DFT results

HSE06 predicts that orthorhombic CsTlHfO<sub>3</sub> (space group No. 40) has a volume of 20 Å³/atom.
r2SCAN predicts that monoclinic Rb<sub>2</sub>K<sub>2</sub>IrO<sub>4</sub> (space group No. 12) has a volume of 20 Å³/atom.
r2SCAN predicts that monoclinic Na<sub>2</sub>AgBiO<sub>4</sub> (space group No. 10) has a volume of 14 Å³/atom.
r2SCAN+rVV10 predicts that cubic Rb<sub>2</sub>AuRhCl<sub>6</sub> (space group No. 225) has a volume of 25 Å³/atom.
PBE predicts that Li2PdGa (space group F-43m) has a volume of 14 Å³/atom.
r2SCAN predicts that hexagonal Au<sub>2</sub>GaSn (space group No. 187) has a volume of 21 Å³/atom.
r2SCAN+U+rVV10 predicts that trigonal FeW<sub>2</sub>ReCl<sub>12</sub> (space group No. 162) has a volume of 25 Å³/atom.
r2SCAN predicts that NaRu3IrO8 (space group Cm) has a volume of 11 Å³/atom.
r2SCAN predicts that tetragonal ordered Na<sub>0.5</sub>Li<sub>0.5</sub>Cl (space group No. 122) has a volume of 24 Å³/atom.
r2SCAN predicts that K3AlH6 (space group P21/c) has a volume of 15 Å³/atom.
r2SCAN gives orthorhombic lutetium orthoaluminate (LuAlO<sub>3</sub>) (space group No. 74) a volume of 10 Å³/atom.
r2SCAN predicts that orthorhombic LaTcO<sub>3</sub> (space group No. 62) has a volume of 13 Å³/atom.
PBE gives cubic barium fluorozirconate (BaZrF<sub>6</sub>) (space group No. 225) a volume of 25 Å³/atom. Measurements on BaZrF6 (Cmme) find a volume of 15.02 Å³/atom (293 K, diffraction).
r2SCAN predicts that cubic Fe<sub>4</sub>HgSb<sub>12</sub> (space group No. 204) has a volume of 23 Å³/atom.
r2SCAN+rVV10 predicts that spinel CoFe2O4 (space group Fd-3m) has a volume of 10 Å³/atom.
PBE predicts that orthorhombic MnFeAs (space group No. 62) has a volume of 13 Å³/atom. Experimentally, MnFeAs (P4/nmm) has a volume of 14.00 Å³/atom (diffraction).
r2SCAN+rVV10 gives monoclinic KTl<sub>4</sub>AgS<sub>3</sub> (space group No. 8) a volume of 29 Å³/atom.
r2SCAN predicts that beta-BaZr(PO<sub>4</sub>)<sub>2</sub> has a volume of 15 Å³/atom.
PBE0 gives tetragonal Na<sub>2</sub>CaZrF<sub>8</sub> (space group No. 82) a volume of 13 Å³/atom.
PBE gives tetragonal YbIF (space group No. 129) a volume of 28 Å³/atom.
PBE gives NdRu3Si2 (space group P6/mmm) (no spin) a volume of 17 Å³/atom.
optB86b-vdW gives orthorhombic stannous bromide (SnBr<sub>2</sub>) (space group No. 62) a volume of 30 Å³/atom.
r2SCAN+rVV10 gives T′-lanthanum copper oxide (space group No. 139) a volume of 14 Å³/atom. In experiments on La2CuO4 (Cmce), the volume is 13.58 Å³/atom (diffraction).
HSE06 predicts that monoclinic Cu<sub>4</sub>Mn<sub>7</sub>O<sub>16</sub> (space group No. 12) has a volume of 10 Å³/atom.